DFT results

| Crystal | Space group | Case | measured | Functional | Result |
|---|---|---|---|---|---|
| CdBi₂S₄ | Fd-3m | - | - | r²SCAN | total magnetic moment per atom 0.0 Bohr magnetons per atom |
| BiCO₂I₃ | P4mm | - | - | r2SCAN+D4 | mass per unit volume 4.32 g/cm^3; energy above the convex hull of competing phases 118 meV atom⁻¹ |
| A15 SnMo₃ | Pm-3n | - | - | anisotropic Eliashberg theory in PBEsol | superconducting transition temperature from anisotropic Eliashberg theory 0.9 K |
| Li₃KBr₄ | I-42m | - | - | GW (G₀W₀@r2SCAN) | theoretical bandgap 7.4 eV |
| Li₂GeS₂ | P2₁/m | - | - | r²SCAN | formation energy -1.1 eV/atom |
| GaCsS₂-mC16 | - | - | - | r²SCAN | r2SCAN-calculated ε_inf 3.67 |
| TaNa₇As₄ | P-43m | - | - | at 0 K, r2SCAN+rVV10 | largest clamped electro-optic coefficient 0.87 pm/V; clamped n³r along the optimal direction 11.8 pm/V; maximum ratio of clamped n³r to the dielectric constant in the field direction 0.71 pm/V |
| KN₃ (potassium azide) | C2/m | - | KN3 (I4/mcm): volume 16.62 Å³/atom (diffraction) | r²SCAN | cell volume per atom 20 Å³/atom |
| InTeBr | Pnnm | - | - | r2SCAN+rVV10 | electron density-of-states effective mass 0.24 mₑ; electron effective mass in the lightest direction 0.18 mₑ; heaviest principal electron mass 0.36 mₑ; splitting between the lowest and next conduction bands at the conduction band minimum 0.64 eV; density of states effective mass of holes m_dh 1.75 mₑ; smallest principal effective mass of holes 0.66 mₑ |
| Ti₂O₂NI | P2₁/m | - | - | optB86b-vdW | formation energy -2.1 eV/atom |
| CoZnLa₂O₆ | R-3 | - | - | r2SCAN+U | formation energy -2.6 eV/atom |
| In₂PdTe₃ | R-3m | - | - | PBEsol | formation energy -0.3 eV/atom |
| rhombohedral bismuth selenide | R-3m | - | - | r2SCAN+D4 | lowest optical phonon frequency at Γ 39 cm^-1; highest Γ-point phonon frequency including LO–TO splitting 183 cm^-1; mean wavenumber of the polar vibrational modes 76 cm^-1 |
| SiHCl | P2₁/m | - | - | rev-vdW-DF2 | formation energy -0.5 eV/atom |
| Ac₂O₂Te | I4/mmm | temperature: 300, carriers: holes, doping: 19 | - | r²SCAN | hole drift mobility along the second-best axis at T = 300 K from AMSET 27 cm²/(V s); relative contribution of polar optical phonons to hole scattering in the pure crystal at 300 K 95 %; μ_p from AMSET at 300 K and 10¹⁹ holes/cm³ 32 cm²/(V s); AMSET electrical conductivity at 300 K for a hole concentration of 10¹⁹ cm⁻³ 51 S/cm; p-type zT_max at 300 K for an assumed κ_lat 0.19; DP constant for holes 4.9 eV |
| NbTlOBr₄ | C2 | - | - | r2SCAN+rVV10 | energy separation between the highest and second-highest valence bands at the VBM k-point 0.73 eV; minimum CB to CB+1 separation ΔE_min around the CBM 2.04 eV; closest approach in energy of the top valence band to the next lower band around the VBM 0.63 eV; mean conduction-band effective mass parallel to the layers 0.70 mₑ |